compound, symmetry, functional, result, experiment
rock-salt SnS, Fm-3m, DFT (r2SCAN), shear modulus (VRH average) 32.44 GPa; polycrystalline Young's modulus (Hill) 82.45 GPa; elastic constant C11 143.5 GPa; elastic constant C12 18.11 GPa; elastic constant C44 20.18 GPa; ν_H 0.271, "SnS (Pnma): shear modulus 23.1 GPa (at room temperature, from the speeds of sound, on a sintered polycrystal), Young's modulus 39.6 GPa (ultrasonic pulse echo), Poisson's ratio 0.251 (polycrystal, 97% dense, ultrasonic longitudinal and transverse speeds)"
TiAgAl2, P4/mmm, PET-OMAD-S (machine-learned potential), shear modulus (VRH average) 52.04 GPa; polycrystalline Young's modulus (Hill) 134.1 GPa; elastic constant C11 183.7 GPa; elastic constant C12 48.61 GPa; elastic constant C13 88.88 GPa; elastic constant C33 132.7 GPa, -